Simulation summary

| crystal | symmetry | case | theory | remark | result | experimental value |
|---|---|---|---|---|---|---|
| BaTi2As2O | P4/mmm | Na substituting for Ba, 1 in 4 | DFT (PBE) | - | mean density of states in a window of roughly ±0.4 eV centred on E_F 0.590 states/eV per atom | - |
| In2Si2O7 | C2/m | (110) surface, 10.3 Å film | PBE+D3(BJ) | - | γ_surf 1.0 J m⁻² | - |
| Mn2OS | R-3m | neutral vacancy on the manganese sublattice (V_{Mn}), periodic cell with 28 atoms | DFT (LDA) | not the ground state | mean density of states in a window of roughly ±0.4 eV centred on E_F 0.522 states/eV per atom; spin polarization ratio near the Fermi energy 4.97 %; total spin magnetic moment of the cell 54.43 μB; highest spin moment of any atom 4.243 μB | - |
| ZrWC2 | P-6m2 | - | DFT (PBEsol) | - | E_form -0.5 eV atom⁻¹ | - |
| InSc4Y3N8 | Pm | neutral vacancy on the scandium sublattice (V_{Sc}) (site 3 of 4), periodic cell with 32 atoms | DFT (PBEsol) | doubtful: the moment doesn't fit the electron count, so bands are partly filled on this k-mesh | total spin magnetic moment of the cell 1.52 μB; highest spin moment of any atom 0.190 μB | - |
| ZrGe2SiO8 | Pm | - | DFT (PBE) | - | conduction-band effective mass 0.47 m₀ | - |
| hP12-WB2 | P63/mmc | Al substituting for B (site 3 of 3), 3.12% Al | DFT (r2SCAN) | - | lattice parameter a 3.045 Å; lattice parameter c 14.04 Å; ⟨d_NN⟩ (dopant site, 3-fold coordination) 1.917 Å; relative variation of the volume per atom 2.583 % | - |
| half-Heusler SnPdHf | - | neutral antisite palladium on the tin sublattice (Pd_{Sn}), periodic cell with 24 atoms | DFT (r2SCAN) | - | average outward relaxation of the first-neighbor shell around the defect 0.055 Å; largest displacement magnitude among host-lattice atoms 0.055 Å | - |
| Al8CaBa | Cmmm | potassium on the barium site (K_{Ba}), substituted fraction x = 1/4 | DFT (PBE) | - | lattice parameter a 6.278 Å; b-axis length 11.36 Å; lattice parameter c 6.277 Å; ⟨d_NN⟩ (dopant site, 16-fold coordination) 3.493 Å; relative variation of the volume per atom -0.524 % | - |
| LiNa2N3O6 | Imm2 | - | DFT (PBEsol) | - | relative permittivity ε_r (electronic contribution, averaged over directions) 2.420; n_∞ (orientational average) 1.556 | - |
| InGaAl2Sb4 | P3m1 | neutral In-on-Ga antisite, 32-atom cell, from the pure elements | DFT (PBEsol) | - | formation energy 0.1 eV | - |
| Sn3Ge2SiN8 | C2/m | neutral antisite silicon on the tin sublattice (Si_{Sn}) (6-fold site), supercell size: 28 atoms, reference: pure elements | DFT (PBE) | doubtful: it includes the strain energy of another functional's geometry | formation energy -3.0 eV | - |
| Ru2Al3 | I4/mmm | (001) surface, 21.4 Å film | MACE-MPA-0 (machine-learned potential) | - | γ_surf 1.4 J m⁻² | - |
| KAuS | Cmcm | P substituting for S, 1 in 8 | DFT (r2SCAN) | - | lattice parameter a 6.349 Å; b-axis length 7.861 Å; lattice parameter c 6.672 Å; ⟨d_NN⟩ (dopant site, 2-fold coordination) 2.294 Å; relative variation of the volume per atom 0.617 % | - |
| Hg<sub>3</sub>Zn<sub>3</sub>Se<sub>3</sub>Te<sub>2</sub>S | No. 157 | substitutional boron on the zinc site, 1/9 substitution | DFT (PBE) | doubtful | energy of substitution 2.9 eV | - |
| SnSiO4 | P21 | (100) surface, 9.3 Å film | DFT (PBEsol) | - | ionisation energy 8.1 eV | - |
| awaruite (FeNi3) | - | (111)-oriented surface, 6.1 Å slab | BLYP | - | computed electronic band gap 0.0 eV | - |
| In5GaSb6 | Cm | - | DFT (r2SCAN) | - | average bond length from Sb to its 4 closest atoms 2.811 Å | - |
| hafnium(IV) selenide (HfSe2) | P-3m1 | bromine on the selenium site (Br_{Se}), biaxial ε_∥ = -0.75% on (0001), 5.56% Br | PBE+D3(BJ) | - | lattice parameter a 3.687 Å; lattice parameter c 6.128 Å; ⟨d_NN⟩ (dopant site, 3-fold coordination) 2.789 Å; relative variation of the volume per atom 0.527 % | - |
| cubic perovskite NbBaO3 | Pm-3m | - | DFT (PBEsol) | doubtful | mean density of states in a window of roughly ±0.4 eV centred on E_F 0.266 states/eV per atom | - |
| Sn2GeSeTe2 | P3m1 | - | PET-OMAD-S (machine-learned potential) | - | bulk elastic modulus 38 GPa | - |
| Ti2N2ClBr | Pmm2 | sheet, 2 layers | PBE+D3(BJ) | - | mean NN distance 2.174 Å; thickness t measured between outermost atomic centres 13.37 Å; mean interlayer spacing ⟨d⟩ 8.023 Å | - |
| W3TaS7Se | P3m1 | neutral vacancy on the sulfur sublattice (V_{S}) (site 2 of 7), periodic cell with 36 atoms | PBE+D3(BJ) | - | mean density of states in a window of roughly ±0.4 eV centred on E_F 0.199 states/eV per atom | - |
| PbSnGe2Si16 | Pm | - | MACE-MPA-0 (machine-learned potential) | - | bulk elastic modulus 75 GPa | - |
| Co2AsI | P-6m2 | (11-20) surface, 10.8 Å film | DFT (r2SCAN) | - | mean density of states in a window of roughly ±0.2 eV centred on E_F 0.838 states/eV per atom | - |
| sodium tantalum oxide (NaTaO3) | R-3 | - | DFT (r2SCAN) | - | density ρ 6.525 g/cm3; mean NN distance 2.002 Å; lattice parameter a 5.335 Å; lattice parameter c 15.61 Å; average bond length from Na to its 6 closest atoms 2.410 Å | NaTaO3 (perovskite type, Pnma): density 7.119 g/cm³ (X-ray cell volume) |
| Co4GeSi3 | R3 | Fe substituting for Co (next to 6 Co, 1 Ge and 6 Si), 1 in 16 | DFT (PBEsol) | doubtful | energy of substitution 0.3 eV | - |
| Al2CaGe2 | P-3m1 | - | DFT (PBE) | - | average volume per atom 22 A^3/atom | volume 21.68 Å³/atom (293 K, diffraction) |
| WMoTa2S8 | - | 2D sheet | optB88-vdW | - | E_form -1.1 eV atom⁻¹ | - |
| Nb2TaHf2N5 | Imm2 | - | DFT (r2SCAN) | - | density ρ 11.93 g/cm3; mean NN distance 2.202 Å; lattice parameter a 3.127 Å; b-axis length 4.408 Å; lattice parameter c 16.04 Å; average bond length from Hf to its 6 closest atoms 2.206 Å | - |
| α-SnO | P4/nmm | sheet, 3 layers | DFT (LDA) | - | electron affinity χ 3.9 eV | SnO (P4/nmm): electron affinity 3.8 eV (printed film about 4 nm thick, UPS) |
| InAl2Ga3N6 | P31m | - | DFT (r2SCAN) | - | ε_s 10 | - |